Calculated properties

wüstite (FeO), (001) plane strained biaxially by +1% by PW91 -> average volume per atom 10 Å3/atom [observed: unstrained FeO (Fm-3m): volume 10.12 Å³/atom (298 K, diffraction)]
anti-Ruddlesden-Popper Ca4Sb2O (space group I4/mmm) by r2SCAN+rVV10 -> lowest zone-centre optic mode frequency (negative when imaginary) 84.17 cm-1
TaNbP2 (space group Pmm2) by PET-MAD-S 1.6 (machine-learned potential) -> average volume per atom 16 Å3/atom
Zn3HgS2Se2 (space group #38), (010) plane strained biaxially by -1% by PBEsol -> lattice parameter along the a axis 3.934 angstrom, unit cell dimension b 7.994 angstrom, unit-cell parameter c 11.16 angstrom, calculated density 5.855 g/cm^3, average nearest-neighbor distance 2.380 angstrom, minimum distance from Se to its nearest neighbors 2.422 angstrom